{"compound": "Fe3Co2Ir3 (32-51) surface", "space_group": "R-3m", "method": "r2SCAN", "surface energy γ [J m⁻²]": 2.59}
{"compound": "Cs2LiAs7 (11-20) surface", "space_group": "R3m", "method": "r2SCAN+rVV10", "surface energy γ [J m⁻²]": 0.27}
{"compound": "AgAlSi2As4", "space_group": "I-4", "method": "HSE06", "theoretical minimum direct band gap [eV]": 1.45, "theoretical SOC-corrected band gap [eV]": 1.36}
{"compound": "Gd2MgSiO6", "space_group": "P2_1/c", "system": "temperature: 300", "method": "Boltzmann equation in r2SCAN", "average relative linewidth ⟨Γ/ω⟩ at 300 K from the r2SCAN phonon Boltzmann equation [%]": 1.94, "r2SCAN BTE coherent share of κ_lat at 300 K [%]": 6.34}
{"compound": "CaY4Ni2Bi", "space_group": "I4/mcm", "method": "r2SCAN", "mass per unit volume [g/cm³]": 5.95, "E_compound − E_competing phases [meV atom⁻¹]": 81, "E_coh [eV per atom]": 4.22, "density of states at the Fermi level [per eV per atom]": 0.74}
{"compound": "Zr6NbS8", "space_group": "Fm-3m", "method": "r2SCAN", "V/N [A^3/atom]": 18.5}
{"compound": "HfTaNb2C3N", "space_group": "P4/mmm", "method": "anisotropic Eliashberg theory in r2SCAN", "Tc (anisotropic Eliashberg, r2SCAN) [K]": 18.8}
{"compound": "Ba2La2TiNb2O12 (10-17) surface", "space_group": "R-3", "method": "r2SCAN", "surface energy γ [J m⁻²]": 0.82}
{"compound": "TlPbTa3O7(TeO3)F2", "space_group": "P2_12_12_1", "method": "r2SCAN", "formation energy per atom [eV per atom]": -2.49}
{"compound": "GaSiCN", "space_group": "P3m1", "system": "temperature: 300", "method": "r2SCAN", "c-axis κ_lat at 300 K from first-principles Boltzmann transport (r²SCAN) [W/mK]": 172.23}
{"compound": "Mg2MnTi3O8", "space_group": "R-3m", "system": "double counting: following, bands: pbesol, kelvin: 600", "method": "PBEsol+DMFT at 600 K, paramagnetic, with an assumed rate for phonons", "remark": "with mostly assumed scattering", "electrical resistivity at 600 K from dynamical mean-field theory [micro-ohm cm]": 359, "Seebeck coefficient S at T = 600 K from dynamical mean-field theory [μV K⁻¹]": -75}
{"compound": "Pb2DyTaO6", "space_group": "P2_1/c", "method": "r2SCAN", "V/N [A^3/atom]": 14.6}
{"compound": "LiGaGe2N4", "space_group": "I-42m", "method": "r2SCAN+rVV10", "V/N [A^3/atom]": 10.8}
{"compound": "β′-molybdenum trioxide", "method": "r2SCAN+U", "total magnetic moment per atom [μB/atom]": 0.00}
{"compound": "Nd2Hf2O7", "space_group": "Fd-3m", "method": "HSE06", "remark": "4f levels left out", "theoretical electronic band gap [eV]": 5.52, "measured": "band gap 5.0 eV (single crystal, ultraviolet absorption)"}
{"compound": "K4Al4Sn19", "space_group": "I-43m", "method": "r2SCAN+rVV10", "total magnetic moment per atom [μB/atom]": 0.00}